DFT results

hexagonal Y3Rh2Au3 (P-62m) was studied in r2SCAN (remark: metallic, and in good metals electrons carry most of the heat), where its electronic thermal conductivity by Wiedemann Franz at 300 K equals 25 W/(m K), its bulk over shear modulus equals 2.95, its longitudinal sound speed equals 3.86 km/s, its transverse sound speed equals 1.87 km/s, its mean sound speed equals 2.10 km/s, its Debye temperature equals 228 K and its minimum lattice thermal conductivity equals 0.56 W/(m K). Experimentally, MnRhBi3 (Cmmm) has a Debye temperature of 107 K (orthorhombic layered, calorimetric, low-temperature heat capacity). orthorhombic MnRhBi3 (Cmmm) was studied in r2SCAN+rVV10 (remark: metallic, and in good metals electrons carry most of the heat), where its electronic thermal conductivity by Wiedemann Franz at 300 K (PBEsol) equals 7.6 W/(m K), its bulk over shear modulus equals 3.72, its longitudinal sound speed equals 2.46 km/s, its transverse sound speed equals 1.10 km/s, its mean sound speed equals 1.24 km/s, its Debye temperature equals 126 K and its minimum lattice thermal conductivity equals 0.30 W/(m K). Within r2SCAN, Lu4PdGa12 (Im-3m) (remark: metallic, and in good metals electrons carry most of the heat) is found to have an electronic thermal conductivity by Wiedemann Franz at 300 K of 29 W/(m K), a bulk over shear modulus of 1.57, a longitudinal sound speed of 4.31 km/s, a transverse sound speed of 2.53 km/s, a mean sound speed of 2.80 km/s, a Debye temperature of 320 K and a minimum lattice thermal conductivity of 0.77 W/(m K). Within r2SCAN, orthorhombic Nb2CuSi2 (Immm) (remark: metallic, and in good metals electrons carry most of the heat) is found to have an electronic thermal conductivity by Wiedemann Franz at 300 K of 31 W/(m K), a bulk over shear modulus of 1.77, a longitudinal sound speed of 7.04 km/s, a transverse sound speed of 3.99 km/s, a mean sound speed of 4.44 km/s, a Debye temperature of 542 K and a minimum lattice thermal conductivity of 1.4 W/(m K). Within r2SCAN, tetragonal ZrPt5As (P4/mmm) (remark: metallic, and in good metals electrons carry most of the heat) is found to have an electronic thermal conductivity by Wiedemann Franz at 300 K of 13 W/(m K), a bulk over shear modulus of 3.87, a longitudinal sound speed of 4.09 km/s, a transverse sound speed of 1.80 km/s, a mean sound speed of 2.03 km/s, a Debye temperature of 236 K and a minimum lattice thermal conductivity of 0.66 W/(m K). Within r2SCAN, tetragonal YScAg2 (P4/mmm) (remark: metallic, and in good metals electrons carry most of the heat) is found to have an electronic thermal conductivity by Wiedemann Franz at 300 K of 33 W/(m K), a bulk over shear modulus of 2.63, a longitudinal sound speed of 4.25 km/s, a transverse sound speed of 2.13 km/s, a mean sound speed of 2.39 km/s, a Debye temperature of 255 K and a minimum lattice thermal conductivity of 0.61 W/(m K). Within r2SCAN, hexagonal SrAg2Zn3 (P6/mmm) (remark: metallic, and in good metals electrons carry most of the heat) is found to have an electronic thermal conductivity by Wiedemann Franz at 300 K of 51 W/(m K), a bulk over shear modulus of 2.45, a longitudinal sound speed of 3.85 km/s, a transverse sound speed of 1.98 km/s, a mean sound speed of 2.22 km/s, a Debye temperature of 245 K and a minimum lattice thermal conductivity of 0.60 W/(m K). In the lab, OsB2 (Pmmn) shows a Debye temperature of 550 K. ReB2-type osmium diboride was studied in r2SCAN (remark: metallic, and in good metals electrons carry most of the heat), where its electronic thermal conductivity by Wiedemann Franz at 300 K equals 15 W/(m K), its bulk over shear modulus equals 1.70, its longitudinal sound speed equals 6.82 km/s, its transverse sound speed equals 3.92 km/s, its mean sound speed equals 4.35 km/s, its Debye temperature equals 622 K and its minimum lattice thermal conductivity equals 1.9 W/(m K).